Simulation summary

At the HSE12s level, PtSnSb (space group Pmn21) shows a mean density of states in a window of roughly ±0.2 eV centred on E<sub>F</sub> of 0.279 states/eV per atom.
At the rVV10 level, ZrSn2S2Se4 (space group C2/m) (remark: without LO-TO splitting) shows a highest-frequency Γ mode without LO–TO splitting of 280 cm^-1.
According to DFT-r2SCAN, indium sesquioxide (space group C2/m) has a calculated band gap of 1.56 eV. Experimentally, In2O3 (Ia-3) has a band gap of 2.6 eV (298 K, indirect).
According to DFT-HSE06, GeTiO<sub>4</sub> (space group C222<sub>1</sub>) (on the lattice of GeSiO4) has a mean NN distance of 1.746 angstrom and a mean bond length between the Ti site and its 4 nearest neighbours of 1.797 angstrom.
At the DFT (LDA) level, SrAuO<sub>2</sub> (space group P4/mmm) shows a heat of formation of -1.72 eV atom⁻¹.
According to DFT-r2SCAN, InGa<sub>2</sub>Al<sub>2</sub>P<sub>5</sub> (space group I-4m2) (on the lattice of InGa2Al2As5) (remark: without LO-TO splitting) has a highest-frequency Γ mode without LO–TO splitting of 406 cm^-1.
At the DFT-PBEsol level, zinc silicon diphosphide (space group Pna2<sub>1</sub>) shows a V/N of 18.7 Å³ per atom.
According to r²SCAN+rVV10, BaMg2PtSi (space group I4mm) has a V/N of 23.1 Å³ per atom.
At the DFT-PBEsol level, NiZnAs (space group F-43m) shows a resistivity ρ at 300 K of 13.1 μΩ-cm.
According to DFT (LDA), Sr<sub>2</sub>ScO<sub>3</sub>Cl (space group P4/nmm) (remark: doubtful: it includes the strain energy of another functional's geometry) has a heat of formation of -3.39 eV atom⁻¹.
According to DFT-PBEsol, SrCa<sub>5</sub>Ge<sub>2</sub>O<sub>2</sub> (space group I4/mmm) (remark: doubtful: the cell and its end members may not have kept one structure) has an energy of mixing ΔE<sub>mix</sub> (reference states: Ca<sub>3</sub>GeO and Sr<sub>3</sub>GeO, both in space group Pm-3m) of 13.37 meV per atom.
At the TM level, Sr<sub>2</sub>TiRuO<sub>6</sub> (space group Fm-3m) shows a mean density of states in a window of roughly ±0.4 eV centred on E<sub>F</sub> of 0.246 states/eV per atom, a spin polarization ratio near the Fermi energy of -71.89 % and a maximum atom-resolved spin moment of 1.374 Bohr magnetons.
At the AM05 level, Sr<sub>2</sub>Pd (space group I4/mmm) shows a mean density of states in a window of roughly ±0.2 eV centred on E<sub>F</sub> of 0.618 states/eV per atom and a mean Fermi velocity ⟨v<sub>F</sub>⟩ of 3.903 10⁵ m/s.
At the DFT-r2SCAN level, HfZrTiN<sub>3</sub> (space group P-6m2) shows a mean density of states in a window of roughly ±0.4 eV centred on E<sub>F</sub> of 0.276 states/eV per atom.
At the PET-MAD-S 1.6+D3(BJ) (machine-learned potential) level, P<sub>2</sub>Se (space group P2<sub>1</sub>/m) shows a V/N of 20.9 Å³ per atom.
According to LDA (VWN), 3R-WS2 (space group R3m) (+3.6% uniaxial strain along [11-20]) has a calculated minimum direct band gap of 1.635 eV. As measured, unstrained WS2 (3R, R3m) has a smallest direct gap of 2.06 eV (77 K, A exciton transition energy, exciton binding not added).
According to DFT-HSE06, SrPdH<sub>4</sub> (space group Immm) (+4.5% shear strain between [001] and [100]) (remark: without LO-TO splitting) has a highest-frequency Γ mode without LO–TO splitting of 1968 cm^-1.
At the PBE0 level, YGaAl<sub>3</sub>N<sub>5</sub> (space group Imm2) (+1.5% biaxial strain in the (100) plane, other dimensions held) shows a calculated minimum direct band gap of 3.945 eV.
According to DFT-PBEsol, MgCaTe<sub>2</sub> (space group P4/mmm) has a heat of formation of -1.20 eV atom⁻¹.
According to DFT-PBEsol, NaLi<sub>3</sub>Be<sub>2</sub>S<sub>4</sub> (space group Cm) has a lowest optical-branch frequency at the BZ center (negative for an imaginary mode) of 98.99 cm^-1.
At the r²SCAN+SOC level, IrSbP (space group P2<sub>1</sub>/c) (+3% biaxial strain in the (001) plane) shows a strain energy of 36.89 meV per atom and a mean in-plane normal stress in the tension-positive convention of 9.941 GPa.
According to PET-OMat-S (machine-learned potential), NaAlNH (space group P6<sub>3</sub>mc) has a V/N of 11.6 Å³ per atom.
According to OFR2, Rb<sub>2</sub>SiH<sub>6</sub> (space group Fm-3m) has an average electron effective mass of 0.45 m_0.
At the PET-MAD-S 1.6 (machine-learned potential) level, Cs2LaAgI6 (space group P-3m1) (remark: without LO-TO splitting) shows a highest-frequency Γ mode without LO–TO splitting of 144 cm^-1.
According to DFT-HSE06, LaRh2ZnIn2 (space group Cccm) has a calculated band gap of 0.00 eV.
According to DFT-HSE06, Sc<sub>4</sub>ZrRh (space group P4/mmm) has a calculated band gap of 0.00 eV.
At the DFT-HSE06 level, Li<sub>2</sub>GeSe<sub>2</sub>Te (space group Imm2) shows a calculated band gap of 1.82 eV.
At the DFT (LDA) level, RuPtNi<sub>2</sub>Ge<sub>2</sub> (space group P4mm) (remark: doubtful: it includes the strain energy of another functional's geometry) shows a heat of formation of -0.29 eV atom⁻¹.
According to PET-MAD-S 1.6 (machine-learned potential), CaZnSn (space group C2/m) (remark: without LO-TO splitting) has a highest-frequency Γ mode without LO–TO splitting of 199 cm^-1.
According to BLYP, HfAu<sub>2</sub> (space group I4/mmm) has a V/N of 19.8 Å³ per atom.
At the DFT-HSE06 level, L12 HfPt3 (space group Pm-3m) (-1.5% biaxial strain in the (001) plane) shows a V/N of 15.8 Å³ per atom. In the lab, unstrained HfPt3 (P63/mmc) shows a volume of 15.83 Å³/atom (diffraction).
At the MACE-MPA-0 (machine-learned potential) level, Sc<sub>2</sub>In<sub>2</sub>O (space group R-3m) (remark: without LO-TO splitting) shows a highest-frequency Γ mode without LO–TO splitting of 313 cm^-1.